First-principles data

ordered MoS₁.₅Se₀.₅ (space group P3̄m1, No. 164), S-site Cl (site 1 of 3), on 1 of 18 sublattice sites
functional: DFT-LDA
remark: doubtful: it includes the strain energy of another functional's geometry
substitution energy: 1.02 eV

bcc Fe (space group Im-3m)
functional: DFT (PBE)
density of states within about 0.2 eV of the Fermi level: 0.909 states/eV per atom
mean Fermi velocity: 4.096 10⁵ m/s
spin polarisation near the Fermi level: 47.96 %
largest spin moment on one atom: 2.199 μB
experimental value: ordered moment = 2.2 μB (for Fe, neutron scattering)